First-principles data

Q: What does DFT (PBEsol) give for Nb8Ni (space group I4/mmm)?
A: The V/N is 16.8 A^3/atom.

Task: estimate the vdW-DF3-opt1 result for Mo3SiGe5 (space group C2, #5).
Answer: V/N 14.8 A^3/atom

Task: estimate the r2SCAN+SOC result for YScIr (space group Pnma).
Answer: V/N 21.9 A^3/atom

Task: estimate the PET-OMat-S (machine-learned potential) result for Au3Zn5Cu3 (space group Cm, #8).
Answer: V/N 14.7 A^3/atom

Task: estimate the PET-OMat-S (machine-learned potential) result for Nb2Cu3Al (space group P6_3/mmc, #194).
Answer: V/N 14.2 A^3/atom

Task: estimate the rVV10 result for hafnium disulfide (HfS2) (space group R-3m, #166).
Answer: V/N 23.1 A^3/atom

Q: What does r2SCAN meta-GGA give for Co2RuNiCu3 (space group Fmm2)?
A: The V/N is 11.6 A^3/atom.

Q: What does DFT (PBEsol) give for PtCu6 (space group I4/mmm, #139)?
A: The V/N is 11.9 A^3/atom.

Q: What does r2SCAN meta-GGA give for MoTa2AlC3 (space group Cm, #8)?
A: The V/N is 11.6 A^3/atom.

Task: estimate the r2SCAN meta-GGA result for Ca4Pt2Pd (space group R-3m, #166).
Answer: V/N 24.0 A^3/atom

Q: What does HSE06 hybrid DFT give for Ba2Mn2Al5In (space group I4/mmm, #139)?
A: The V/N is 21.8 A^3/atom.

Q: What does PET-OMat-S (machine-learned potential) give for Ta8VCrC8 (space group P4/m, #83)?
A: The V/N is 11.8 A^3/atom.

Q: What does Stillinger-Weber (force field) give for ordered Cd0.75Hg0.25S (space group Pmn2_1, #31)?
A: The V/N is 24.9 A^3/atom.

Task: estimate the r2SCAN meta-GGA result for RuRhAl4 (space group Cmmm, #65).
Answer: V/N 13.8 A^3/atom

Task: estimate the r2SCAN-L result for YNi3Si2 (space group P6/mmm, #191).
Answer: V/N 13.8 A^3/atom

Q: What does r2SCAN meta-GGA give for HfTi3V2Si4Ge2 (space group Pmm2)?
A: The V/N is 14.8 A^3/atom.

Q: What does MACE-MPA-0 (machine-learned potential) give for YNp3H8 (space group Pm-3m, #221)?
A: The V/N is 12.1 A^3/atom.

Q: What does r2SCAN meta-GGA give for Zr2AuC (space group Cmcm, #63)?
A: The V/N is 16.7 A^3/atom.

Task: estimate the HISS+SOC result for SnZnHg2S4 (space group P-42m, #111).
Answer: V/N 25.4 A^3/atom

Task: estimate the HSE06 hybrid DFT result for Zn4N2HF (space group F222, #22).
Answer: V/N 10.9 A^3/atom

Q: What does DFT (PBEsol) give for Al4Se5S (space group Cm) (remark: doubtful: it relaxed to a cell whose proportions differ from the given one's by over 8%)?
A: The V/N is 24.1 A^3/atom.

Task: estimate the DFT (PBEsol) result for Hf8C2N3 (space group C2/m).
Answer: V/N 14.3 A^3/atom

Q: What does r2SCAN+rVV10 give for WMo2STe4Se (space group Cm)?
A: The V/N is 24.1 A^3/atom.

Q: What does DFT (PBEsol) give for AgCuAuI4 (space group C2, #5)?
A: The V/N is 31.4 A^3/atom.

Task: estimate the SevenNet-l3i5 (machine-learned potential) result for Sr5PbTe6 (space group P-31m, #162).
Answer: V/N 38.4 A^3/atom

Q: What does BEEF-vdW give for NbRhP (space group Pnma, #62)?
A: The V/N is 14.4 A^3/atom.

Task: estimate the r2SCAN meta-GGA result for Mn4Al3Zn (space group I4/mmm).
Answer: V/N 13.6 A^3/atom

Q: What does PET-OMat-S+D3(BJ) (machine-learned potential) give for GaS (space group Cmcm)?
A: The V/N is 21.5 A^3/atom.
When GaS (P63/mmc) is measured, the volume is 21.57 Å³/atom (diffraction).

Q: What does r2SCAN meta-GGA give for Ti2NbCo (space group Cmmm, #65)?
A: The V/N is 15.2 A^3/atom.

Q: What does DFT (PBEsol) give for SrLaPt2P2 (space group P-3m1)?
A: The V/N is 21.0 A^3/atom.

Task: estimate the MEAM (force field) result for Fe2CoNi3 (space group P-3m1, #164).
Answer: V/N 11.3 A^3/atom

Task: estimate the vdW-DF3-opt1 result for K2AuBr4 (space group P4/mmm, #123).
Answer: V/N 31.9 A^3/atom